Calculated properties

Ge3Si (space group P-4m2) by DFT (r2SCAN) => bulk modulus 78 GPa
alpha-MnTe (space group P63/mmc) by r2SCAN+U => E_f -0.56 eV/atom [observed: formation enthalpy = -111.3 kJ/mol, or -0.5768 eV/atom (powder, 298 K, calorimetry)]
BaPr2Cu2 (space group Cmmm) by r2SCAN+rVV10 => volume 30.6 A^3/atom
calciborite (CaB2O4) (space group Pccn) by hybrid DFT (HSE06) => computed band gap E_g 7.91 eV
Cu (space group Fm-3m) by DFT (r2SCAN) => calculated density 9.23 g cm⁻³, decomposition energy ΔE_d (compound minus competing phases) 0 meV per atom, atomisation energy per atom 3.89 eV/atom, electronic DOS g(E_F) 0.28 per eV per atom [observed: density = 8.96 g/cm³ (fc cubic, 293 K), cohesive energy = 3.5 eV per atom (0 K)]
B1 TiC by DFT (r2SCAN) => electron-phonon resistivity at 300 K 11.7 μΩ-cm [observed: resistivity = 68 μΩ cm (295 K, handbook value)]
Cd₃MgSe₄ (space group P-43m) by phonons at Γ and the response to a field (r2SCAN+rVV10) => static relative permittivity supplied to AMSET 8.8, effective POP energy 26 meV
BaSi4O9 (space group P-6c2), temperature: 300, mass of: Ba, mass: 300.0 by Boltzmann equation in r2SCAN, with Ba's mass set to 300 => share of κ_lat due to interband phonon tunnelling at 300 K (r2SCAN, Boltzmann equation, mass substitution on one element) 11.87 %, Γ_4ph/Γ_total of heat-carrying phonons at 300 K (r2SCAN, BTE, mass of one element changed) 9.7 %, κ-weighted median phonon MFP at 300 K with mass substitution on one element (Boltzmann transport, r2SCAN meta-GGA) 7.6 nm, κ_ph,a (300 K, r2SCAN BTE, modified mass for one atomic species) 3.19 W m⁻¹ K⁻¹, b-axis lattice thermal conductivity at 300 K (BTE, r2SCAN) with the atomic mass of one element changed 3.19 W m⁻¹ K⁻¹, lattice thermal conductivity along the c axis at 300 K (BTE, r2SCAN, one element's mass modified) 8.41 W m⁻¹ K⁻¹
La2ZnGaN2 (space group P4mm) by DFT (r2SCAN) => ⟨ε_2^inter⟩ (λ = 800–2500 nm) 10.6, ⟨σ_abs⟩/V over the 700–1350 nm band for a small sphere in H₂O 7.7 μm² per μm³, ⟨σ_abs⟩/V over the 400–700 nm band for a small sphere in H₂O 29.8 μm² per μm³
HfCa₆O₈ (space group Fm-3m) by DFT (r2SCAN) => calculated density 4.20 g cm⁻³, decomposition energy ΔE_d (compound minus competing phases) 12 meV per atom, atomisation energy per atom 6.12 eV/atom
Sr₂Ge (space group Fm-3m), temperature: 600, bands: hse06, carriers: electrons, doping: 19 by r2SCAN's bands fitted to HSE06's (with spin-orbit coupling) => band gap used in the calculation (HSE06 with spin-orbit coupling) 0.75 eV
TaV3O10 (space group Pc) by r2SCAN+U => shear modulus 69 GPa, Young's modulus (Y) 175 GPa
SnSr₃BaSeS₄ (space group P1) by r2SCAN+rVV10 => bulk modulus 44 GPa
low-temperature tetragonal (LTT) NiNd₂O₄ by r2SCAN+U => volume 13.2 A^3/atom [observed: volume = 12.93 Å³/atom (diffraction)]
HfPtO₄ (space group Pmn2₁) by Boltzmann equation in r2SCAN => relative coherence contribution to the lattice thermal conductivity at 300 K (BTE, r2SCAN) 0.98 %, max/min LTC anisotropy at 300 K (DFT-r2SCAN + BTE) 2.08, worst-direction phonon thermal conductivity k_ph at 300 K (Boltzmann transport, r2SCAN) 18.88 W m⁻¹ K⁻¹, mean relative spectral width of the phonon modes at 300 K from Boltzmann transport theory at the r²SCAN level 0.91 %, r2SCAN BTE lattice thermal conductivity at 300 K, averaged over x, y and z 26.44 W m⁻¹ K⁻¹
Zn₃Ag (space group Pmmn), (010)-oriented surface by DFT (r2SCAN) => surface energy per unit area 0.88 J/m2